{"compound": "SrZr2TeS3", "space_group": "I4/mmm", "method": "r2SCAN+rVV10", "net magnetic moment μ [μB/atom]": 0.00}
{"compound": "KLaSe2", "space_group": "R-3m", "method": "DFT-r2SCAN", "net magnetic moment μ [μB/atom]": 0.00}
{"compound": "B1 ScN", "method": "DFT-r2SCAN", "atomic volume [Å3/atom]": 11.4, "observed": "volume = 10.94 Å³/atom (diffraction)"}
{"compound": "La3BiO4I4", "space_group": "P4mm", "method": "DFT-HSE06", "calculated lowest direct bandgap [eV]": 3.81}
{"compound": "PbCd(BO3)2", "space_group": "R-3", "method": "a fit to the RPA's screening (on r2SCAN's bands)", "range-separation parameter μ [Å⁻¹]": 1.42}
{"compound": "cubic BN, doped with 10^19.3 cm⁻³ Be, grown at 1700 °C with anion share 1", "method": "r2SCAN", "remark": "in holes, at the solubility limit", "log₁₀(doping limit/cm⁻³)": 19.56}
{"compound": "WFeP", "space_group": "Pnma", "system": "(210) surface plane", "method": "DFT-r2SCAN", "work function φ [eV]": 4.53}
{"compound": "Tl in Cu at 250 °C and +0.4 GPa", "method": "LDA", "remark": "positive pressure is hydrostatic tension", "solute-vacancy binding energy Eb [eV]": 0.475, "relaxation volume of the solute [Å³]": 11.8, "solute tracer diffusion activation energy [eV]": 1.72, "log base 10 of the solute diffusivity in square centimeters per second": -18.57}
{"compound": "Hf₂N₂Po", "space_group": "C2/c", "system": "(100) surface plane", "method": "r2SCAN+rVV10", "work function φ [eV]": 4.45}
{"compound": "CaMgNi", "space_group": "P6̄2m", "method": "a learned potential, on a structure that the potential relaxed and DFT didn't", "V_MLIP (MLIP-relaxed geometry, not DFT-relaxed) [Å3/atom]": 21.15, "MLIP formation energy (MLIP-relaxed structure, no DFT relaxation) [eV atom⁻¹]": -0.094, "MLIP energy above competing phases (MLIP-relaxed structure, no DFT relaxation) [meV atom⁻¹]": 35}
{"compound": "RbAu", "space_group": "Fm3̄m", "method": "DFT-r2SCAN", "heat of formation [eV atom⁻¹]": -0.25}
{"compound": "CaMgSi", "space_group": "P4/nmm", "method": "DFT-r2SCAN", "atomic volume [Å3/atom]": 23.2, "observed": "CaMgSi (Pnma): volume = 22.68 Å³/atom (100 K, diffraction)"}
{"compound": "Y₂HgSe₄", "space_group": "P2/c", "method": "r2SCAN+rVV10", "calculated band gap Eg [eV]": 2.18}
{"compound": "Cs₆Pb₂O₅", "space_group": "C2/m", "method": "DFT-r2SCAN", "high-frequency dielectric constant ε∞ (r2SCAN)": 3.81}
{"compound": "Y5AgSn2", "space_group": "Cmcm", "system": "(100) surface", "method": "DFT-r2SCAN", "specific surface energy [J m⁻²]": 1.08}
{"compound": "LiLaSiSe4", "space_group": "Ama2", "method": "DFT-HSE06", "calculated lowest direct bandgap [eV]": 2.68}
{"compound": "NiSi3As", "space_group": "P-3m1", "system": "compare: mixture", "method": "BEEF-vdW against the same mixture", "E(compound) − E(competing-phase mixture) in BEEF-vdW [meV atom⁻¹]": 36}
{"compound": "WOSe3", "space_group": "C2/c", "system": "(010) surface", "method": "r2SCAN+rVV10", "ionization potential [eV]": 6.11}
{"compound": "CuXeI", "space_group": "P4/nmm", "method": "DD-r2SCANH with spin-orbit coupling", "calculated band gap Eg [eV]": 4.60}
{"compound": "ZrS2", "space_group": "P63mc", "method": "r2SCAN+D4", "interlayer sliding barrier [meV Å⁻²]": 0.83, "interlayer sliding barrier (at the harder gap if there are two) [meV Å⁻²]": 0.83}
{"compound": "InSnF₃", "space_group": "P2₁2₁2₁", "method": "optB86b-vdW", "net magnetic moment μ [μB/atom]": 0.00}
{"compound": "DyPtP", "space_group": "P-6m2", "method": "DFT-r2SCAN", "remark": "4f moments left out", "net magnetic moment μ [μB/atom]": 0.00}
{"compound": "CaBe₂As₂", "space_group": "P3̄m1", "method": "r2SCAN+rVV10", "crystal density [g/cc]": 3.95, "E_compound − E_competing phases [meV atom⁻¹]": -116, "cohesive energy of the solid [eV atom⁻¹]": 3.99}
{"compound": "Cs₃Mg₂F₇", "space_group": "I4/mmm", "method": "DFT-r2SCAN", "atomic volume [Å3/atom]": 16.8}